r2SCAN+rVV10 gives tungsten trioxide (P-42_1m) (-2.25% biaxial strain parallel to (100)) (remark: doubtful: the cells may differ in a second way, such as a distortion that only some of them made, so their differences needn't come from the stated change) a calculated Eg^dir of 2.087 eV. When unstrained WO3 (P21/c) is measured, the smallest direct gap is 3.5 eV (direct optical gap, photoelectrochemical). DD-r2SCANH gives Sn2ZrS3Se3 (P3m1) (ε_biax = +1% in the (0001) plane, all other strains zero) a calculated Eg^dir of 1.941 eV. DFT (LDA) predicts that HfSSe (P3m1) (-2% biaxial strain parallel to (0001)) (remark: doubtful: the gap is so narrow that the bands may be crossed or inverted) has a calculated Eg^dir of 0.944 eV. DD-RSH-CAM predicts that hafnium trisulfide (P2_1/m) (+3% [100] uniaxial strain) has a calculated Eg^dir of 2.237 eV. In the lab, HfS3 (monoclinic ZrSe3-type, P21/m) shows a smallest direct gap of 2.3 eV (nanostructure, UV-vis-NIR absorption). HSE06+D3 predicts that BTe (Fmm2) has a calculated Eg^dir of 3.165 eV. WC predicts that InGaAl4Sb6 (P3m1) (remark: doubtful: the gap is so narrow that the bands may be crossed or inverted) has a calculated Eg^dir of 0.078 eV. DFT-HSE06 gives Al3BN4 (P-43m) (at 4.5 GPa) a calculated Eg^dir of 4.662 eV. DFT (LDA) predicts that Na2SiSeO6 (R3) has a calculated Eg^dir of 3.127 eV. DFT-HSE06 predicts that B3As2Sb (I-4m2) (+2% biaxial strain parallel to (001)) has a calculated Eg^dir of 1.294 eV. DFT-HSE06 gives ZnSr2O3 (Immm) (constrained to the Ca2ZnO3 lattice) a calculated Eg^dir of 4.963 eV. B1WC gives GeSe2 (P3121) a calculated Eg^dir of 2.169 eV. When GeSe2 (P21/c) is measured, the band gap is 2.74 eV (at an unstated temperature). optB86b-vdW gives thallium tin triiodide (R-3) a calculated Eg^dir of 2.014 eV. sX-LDA predicts that BiSr2Cs2As (P4mm) has a calculated Eg^dir of 1.031 eV. DFT-HSE06 gives BaO2 (Cmcm) (-3.6% uniaxial strain along [010]) a calculated Eg^dir of 4.476 eV. M05-2X gives magnesium sulfide (P4/nmm) a calculated Eg^dir of 6.074 eV. B1WC gives CdPbSSe (P-6m2) (on the lattice of MgPbSSe) a calculated Eg^dir of 1.353 eV. DFT-HSE06 predicts that KNa2ZnH5 (Immm) has a calculated Eg^dir of 2.951 eV. DFT-HSE06 predicts that Ba3Sb2O8 (R-3m) (-2.4% biaxial strain in the (0001) plane) has a calculated Eg^dir of 4.812 eV, an E(ε) − E(0) of 6.680 meV per atom and an average in-plane stress (tensile positive) of -2.624 GPa. DFT-HSE06 predicts that BaSeBr (Immm) has a calculated Eg^dir of 2.794 eV. PBE0 predicts that magnesium boron nitride (P4/mmm) (+2.4% shear deformation between [110] and [001]) has a calculated Eg^dir of 2.237 eV. DFT (LDA) gives Au2RbCs3P2 (Pm) (ε_biax = +3% in the (001) plane, all other strains zero) a calculated Eg^dir of 0.668 eV. PBE0-1/3 gives Mg2Cd4Se3STe2 (C2) a calculated Eg^dir of 2.888 eV. DFT-PBEsol predicts that ordered Na0.5K0.5Cl (R-3m) has a calculated Eg^dir of 4.979 eV. DFT-HSE06 predicts that TlK2RbBr4 (P2/m) (ε_biax = +3.6% in the (001) plane, all other strains zero) has a calculated Eg^dir of 4.720 eV. MN15-L gives Cs2TiF6 (P-3m1) a calculated Eg^dir of 6.193 eV. r2SCAN+D3(BJ)-ATM gives Ba3Lu4O9 (R3) (+2.25% shear strain between [1-100] and [0001]) a calculated Eg^dir of 3.949 eV. Measurements on unstrained Ba3Lu4O9 (R3) find a band gap of 5.64 eV (powder, diffuse reflectance). revPBE0 gives Tl2TeCl2Br4 (I4/m) a calculated Eg^dir of 4.012 eV. SCAN+rVV10 predicts that orthorhombic tridymite (silica) (C222_1) (+1.6% [100] uniaxial strain, lateral dimensions fixed) has a calculated Eg^dir of 6.191 eV. In the lab, unstrained SiO2 (P42/mnm) shows an optical gap of 8.75 eV (single crystal, 290 K, optical absorption threshold). GW (G0W0 from r2SCAN) gives kesterite CZTSe (I-4) (under 4.5 GPa pressure) a calculated Eg^dir of 0.439 eV. Experimentally, Cu2ZnSnSe4 (tetragonal, I-4) at ambient pressure has a band gap of 1.0 eV. DFT-HSE06 gives chalcopyrite zinc tin phosphide (I-42d) (under 1 GPa pressure) a calculated Eg^dir of 1.792 eV. When ZnSnP2 (I-42d) at ambient pressure is measured, the band gap is 1.66 eV (298 K, direct). DD-PBE0+SOC gives HfSc2ZnO6 (R-3) a calculated Eg^dir of 6.876 eV. HSE06+D3(BJ) gives GeSbSe3 (R-3) (-0.5% uniaxial strain along [1-100]) a calculated Eg^dir of 0.375 eV, an E(ε) − E(0) of 0.137 meV per atom and a stress along the uniaxial loading direction (positive for tension) of -0.320 GPa.